Simulation summary

DFT (PBEsol) run on Li2SnGeSe4 (Cm), on the lattice of Li2SnGeS4 finished: mean electron mass = 0.25 electron masses
GLLB-SC run on CdB2O4 (I4/m), -3.6% uniaxial strain along [001] finished: mean electron mass = 0.67 electron masses
r2SCAN meta-GGA run on wurtzite InP (P63mc), +2.25% shear strain between [0001] and [1-100] finished: mean electron mass = 0.08 electron masses [observed: InP (P63mc): electron mass = 0.078 m_e (nanostructure, along c, magneto-photoluminescence up to 29 T)]
r2SCAN meta-GGA run on Cs5CuO2Te (P4/mmm) finished: mean electron mass = 0.56 electron masses
r2SCAN meta-GGA run on Mg2PdO4 (Cmmm) (remark: doubtful) finished: mean electron mass = 0.74 electron masses
DFT (PBEsol) run on Pb2ZrSnO6 (Pmm2) finished: mean electron mass = 0.35 electron masses
HSE06 hybrid DFT run on K2TeI6 (I4/m) finished: mean electron mass = 0.54 electron masses
HISS run on Sr3As2 (Immm) finished: mean electron mass = 0.22 electron masses
DFT (PBEsol) run on Cs4K2SbP (P-6m2), +1% uniaxial strain along [0001] (remark: doubtful: the gap is so narrow that the bands may be inverted) finished: mean electron mass = 0.16 electron masses
rev-vdW-DF2 run on ordered In0.75Ga0.25S (P3m1) finished: mean electron mass = 0.14 electron masses
r2SCAN meta-GGA run on YScGe2O7 (C2) finished: mean electron mass = 0.48 electron masses
DFT (PBEsol) run on Mg4ZnSeTe4 (Cm) finished: mean electron mass = 0.16 electron masses
GLLB-SC run on C16H24B2P2 (P-1), at 2 GPa finished: mean electron mass = 2.46 electron masses
SCAN run on GaSe2 (P1), +1.6% uniaxial strain along [100] finished: mean electron mass = 0.24 electron masses
r2SCAN+D3(BJ) run on Ag2TeCl6 (R3), R3 order with 33% unlike pairs (remark: doubtful) finished: mean electron mass = 2.67 electron masses
rev-vdW-DF2 run on Mg2Al2S3Te2 (P-3m1) finished: mean electron mass = 0.34 electron masses
HSE06 hybrid DFT run on Mg2YSbO6 (R3), on the lattice of Mg2YBiO6 finished: mean electron mass = 0.41 electron masses
PBEsol+D3(BJ) run on Li2MgCl4 (Cmmm), on the lattice of Li2MgBr4 finished: mean electron mass = 0.44 electron masses
DFT (PBEsol) run on Cd2SnO4 (Fddd) finished: mean electron mass = 0.13 electron masses [observed: Cd2SnO4 (Fd-3m): electron mass = 0.22 m_e (film, method of four coefficients)]
r2SCAN+rVV10 run on C4H16B5NO11 (P1), -1.5% biaxial strain in the (001) plane finished: mean electron mass = 0.71 electron masses
HLE16 run on Ba2Sc2O5 (P4/mmm), at 9 GPa finished: mean electron mass = 0.89 electron masses
DFT-LDA run on Ca3MoO6 (C2/m) finished: mean electron mass = 1.05 electron masses
HSE06 hybrid DFT run on KGaGeO4 (I-4) finished: mean electron mass = 0.43 electron masses
HISS run on C10H8N2S2 (P21/c), at 4 GPa (remark: doubtful) finished: mean electron mass = 0.95 electron masses